Simulation summary

compound  symmetry  system  lab value  theory  remark  result
titanium tetrachloride (TiCl4)  P2/c  -  -  PBE+D3(BJ)  doubtful  directional harmonic mean hole mass ⟨1/mh*⟩⁻¹ 1.289 m_e
niobium iron antimonide half-Heusler  -  -  -  r2SCAN  -  average electron effective mass 0.32 m_e
nickel selenide (NiSe)  F-43m  -  NiSe (P63/mmc): volume 15.55 Å³/atom (diffraction)  PBEsol  -  atomic volume 18.1 Å^3/atom
monoclinic nickel tungstate  -  -1.5% equibiaxial strain in (001)  NiWO4 (monoclinic wolframite, P2/c): a = 4.599, b = 5.664 Å (300 K, powder XRD, on the paper's own axes)  r2SCAN  -  lattice parameter a 4.517 Å; length of lattice vector b 5.578 Å; lattice parameter c 4.976 Å; D_calc 8.118 g cm⁻³; mean distance to the closest neighbouring atom 1.881 Å; minimum first-shell coordination distance d_min of Ni 2.022 Å
CoPtNi2Si4  Pm  +2.4% biaxial strain parallel to (001), zero out-of-plane strain  -  rSCAN  -  average DOS within approximately ±0.2 eV of the Fermi level 0.286 states/eV per atom
ordered In0.5Ga0.5S  -  two-dimensional crystal  -  PBEsol+D3  doubtful  conduction band minimum below the vacuum level 4.25 eV
Sc3BAl2N6  Amm2  -  -  PBEsol  -  directional harmonic mean hole mass ⟨1/mh*⟩⁻¹ 0.391 m_e
Mn5C2  C2/c  -  volume 9.66 Å³/atom (298 K, diffraction)  MACE-MPA-0 (machine-learned potential)  -  atomic volume 9.0 Å^3/atom
Mg2SSe  P3m1  at 6 GPa  -  GW (G0W0 from LDA)  -  calculated minimum direct band gap 4.397 eV
Sr2TiSnO6  P4/mmm  pressure: 2 GPa  -  PET-MAD-S 1.6 (machine-learned potential)  -  atomic volume 12.5 Å^3/atom
ZnWO4  P2/c  +1% biaxial strain in the (001) plane  -  PBE  doubtful  directional harmonic mean hole mass ⟨1/mh*⟩⁻¹ 2.401 m_e
ordered Si0.5Ge0.5  P3m1  -1% equibiaxial strain in (10-10)  -  r2SCAN  -  average electron effective mass 0.28 m_e
WRe3Te8  Imm2  -  -  rev-vdW-DF2  -  D_calc 9.541 g cm⁻³; mean distance to the closest neighbouring atom 2.696 Å; lattice parameter a 3.456 Å; length of lattice vector b 27.64 Å; lattice parameter c 6.426 Å; mean distance between the rhenium site and the 6 closest atoms 2.706 Å
tetragonal LiH2N  -  -  -  r2SCAN+D4  -  static εr 6.2
Ge2SbAsTe5  P3m1  +1.6% equibiaxial strain in (0001)  -  rev-vdW-DF2  -  out-of-plane strain normal to (0001) -1.636 %
Ru2IrNi  P2/m  pressure: 10 GPa  -  PBE  -  calculated bandgap energy 0.00 eV